crystal, symmetry, theory, result, experimental value
dimorphite (As4S3), Pnma, GGA-PBEsol, lattice constant a 8.929 Å; b-axis length 7.939 Å; c 10.132 Å, "a = 9.12, b = 7.99, c = 10.1 Å (diffraction, on the paper's own axes)"
CaCu5-type LaNi5, -, rVV10, lattice constant a 5.036 Å; c 4.007 Å, "a = 5.014, c = 3.983 Å (CaCu5 type)"
NaAlGe, P4/nmm, r²SCAN, lattice constant a 4.144 Å; c 7.357 Å, "a = 4.164, c = 7.427 Å (diffraction)"
rhodium silicide Rh2Si, Pnma, LDA, lattice constant a 5.322 Å; b-axis length 3.897 Å; c 7.349 Å, "a = 5.41, b = 3.93, c = 7.38 Å (X-ray diffraction, on the paper's own axes)"